Computed values

Calculations on CdSnO₃ (space group R32) with GGA-PBE yield an a of 5.652 Å, a c-axis length of 14.63 Å, a density of 6.871 g/cm^3, an average distance from each atom to its closest neighbor of 2.139 Å and an average bond length from Sn to its 6 closest atoms of 2.125 Å. When CdSnO3 (perovskite type, Pnma) is measured, the density is 7.615 g/cm³ (X-ray cell volume).
With r2SCAN meta-GGA, we obtain for HfTiO4 (space group I41/amd) an average volume per atom of 12 Å³/atom.
Calculations on WPdGe (space group P-62m) with r2SCAN meta-GGA (remark: doubtful: it includes the strain energy of another functional's geometry) yield an E_form of 0.2 eV/atom.
Calculations on Ga₄AlSb₅ (space group Imm2) with MACE-MPA-0 (machine-learned potential) yield a bulk modulus of 50 GPa.
With GGA-PBE, we obtain for Sr₂SnSbP₂ (space group P4mm) (remark: doubtful) a D(E) averaged from about 0.4 eV below to about 0.4 eV above E_F of 0.272 states/eV per atom.
With GGA-PBEsol, we obtain for a HfZrSe₄(100) slab (space group I-4m2) (thickness t = 5.3 Å) a CBM depth below vacuum of 5.0 eV.
With PBE+D3(BJ), we obtain for a 2D form of ZrSn₃Se₈ (space group P-3m1) (2-layer stack) an energy of cleavage of 0.4 J/m2.
With GGA-PBE, we obtain for a substitutional lead impurity at the antimony site (Pb_{Sb}) in Y₂Pt₂BiSb (space group R3m) (sublattice concentration 1/4) a substitution energy of 1.0 eV.
With SevenNet-0 (machine-learned potential), we obtain for MgZn₂Cd₃O₆ (space group Cm) an E_form of -1.4 eV/atom.
With r²SCAN+D3(BJ), we obtain for a 2D form of GeSSe (space group P3m1) (2-layer stack) (remark: doubtful) an IP of 6.3 eV.
Calculations on the (110) surface of ZrTi3N4 (space group P4/mmm) (6.5 Å film) with GGA-PBEsol yield an average distance from each atom to its closest neighbor of 2.060 Å, a distance between the top and bottom atomic planes of the slab of 4.605 Å and a minimum distance between any two atoms of 1.954 Å.
With vdW-DF-cx, we obtain for the (110) surface of C (space group Fd-3m) (18.9 Å film, hydrogen-capped) an IP of 3.1 eV.
With GGA-PBEsol, we obtain for a face-centered cubic Cu(001) slab (thickness t = 14.5 Å) an E_vac − E_F of 4.6 eV. In experiments on it, the work function is 4.59 eV (fcc, single crystal, (001) face).
Calculations on a neutral thallium-on-palladium antisite (Tl_{Pd}) (site 3 of 3) in ZrAl3-type Pd₃Tl (space group I4/mmm) (calculated in a cell of 32 atoms) with r2SCAN meta-GGA yield a mean outward displacement of first-shell atoms from the defect site of 0.039 Å and a maximum change in position of a host atom of 0.151 Å.
Calculations on a neutral molybdenum interstitial (Moᵢ) in WMoS₄ (space group P-3m1) (calculated in a cell of 48 atoms) with GGA-PBE (remark: doubtful: the moment doesn't fit the electron count, so bands are partly filled on this k-mesh) yield a total spin moment m_s of the cell of 0.771 μ_B and a highest spin magnetic moment among all atomic sites of 0.312 μ_B.
Calculations on a neutral Sb-on-Te antisite (next to 4 Bi and 2 Sb) in a sheet of BiSbTe3 (20-atom cell) with GGA-PBE yield an E_vac − E_F of 5.0 eV.
Calculations on a (110)-oriented slab of NbO (around 8 angstroms thick, outermost niobium swapped out for tungsten) with GGA-PBEsol yield a computed electronic band gap of 0.0 eV.
Calculations on a MnBi(11-20) slab (space group P6₃/mmc) (thickness t = 4.3 Å) with DFT-LDA yield a D(E) averaged from about 0.4 eV below to about 0.4 eV above E_F of 0.674 states/eV per atom, a spin polarisation near the Fermi level of 2.23 % and a highest spin magnetic moment among all atomic sites of 4.020 μ_B.
With GGA-PBE, we obtain for a substitutional yttrium impurity at the scandium site (Y_{Sc}) in LiSc₂Ga₂ (space group P4/mbm) (sublattice concentration 1/12) an a of 6.905 Å, a c-axis length of 4.153 Å, an average distance from the impurity site to the 15 nearest atoms of 3.277 Å and a relative change in volume per atom of 1.497 %.
Calculations on a cubic NbC(001) slab (thickness t = 8.9 Å) with GGA-PBE yield a computed electronic band gap of 0.0 eV. When bulk NbC (Fm-3m) is measured, the band gap is 0 eV (a metal, no gap).
With GGA-PBE, we obtain for a substitutional bromine impurity at the selenium site (Br_{Se}) (site 1 of 2) in Na₂Ga₂Se₃ (space group C2/m) (sublattice concentration 1/12) (remark: doubtful: the moment doesn't fit the electron count, so bands are partly filled on this k-mesh) a total spin moment m_s of the cell of 0.750 μ_B and a highest spin magnetic moment among all atomic sites of 0.117 μ_B.
Calculations on a Ru₂GeSi(110) slab (space group P4/mmm) (thickness t = 4.2 Å) with rVV10 yield an E_vac − E_F of 5.0 eV.
With GGA-PBEsol, we obtain for As substituting for Ge in MnP-type PtGe (space group Pnma) (1 in 16) a substitution energy of 0.7 eV.
Calculations on a neutral Si vacancy (site 4 of 5) in Si5C (space group P-6m2) (36-atom cell, Si-rich) with rev-vdW-DF2 (remark: doubtful: it includes the strain energy of another functional's geometry) yield an E_form of 1.6 eV.
With PBE+D4, we obtain for a neutral mercury-on-sulfur antisite (Hg_{S}) (site 1 of 6) in Cd₂HgS₃ (space group P3m1) (36-atom supercell, referenced to the pure elements) (remark: doubtful: it includes the strain energy of another functional's geometry) an E_form of 2.0 eV.
With revPBE, we obtain for SnSi₃ (space group Fmm2) a computed maximum gap around the Fermi energy of 0.233 eV and a computed E_LUMO − E_HOMO of 0.233 eV.
Calculations on a hcp Ni(0001) slab (thickness t = 12.3 Å) with GGA-PBE yield a surface formation energy of 1.8 J/m2. When Ni (Fm-3m) is measured, the mean surface energy is 2.28 J/m² (crystal-vapor).
Calculations on a VTaC₂(11-20) slab (space group R-3m) (thickness t = 6.2 Å) with r2SCAN meta-GGA (remark: doubtful: it includes the strain energy of another functional's geometry) yield a surface formation energy of 3.4 J/m2.
Calculations on hcp Sc with GGA-PBEsol yield a D(E) averaged from about 0.4 eV below to about 0.4 eV above E_F of 1.700 states/eV per atom.
Calculations on a Cd₂SSe(11-20) slab (space group P3m1) (thickness t = 4.3 Å) with PBE+D3(BJ) yield a computed electronic band gap of 2.2 eV.
Calculations on In₄TeSe₂S (space group Cm) with r²SCAN+D3(BJ) yield an average volume per atom of 30 Å³/atom.
Calculations on Zn₂SeTe (space group R3m) with DFT-LDA yield an average volume per atom of 25 Å³/atom.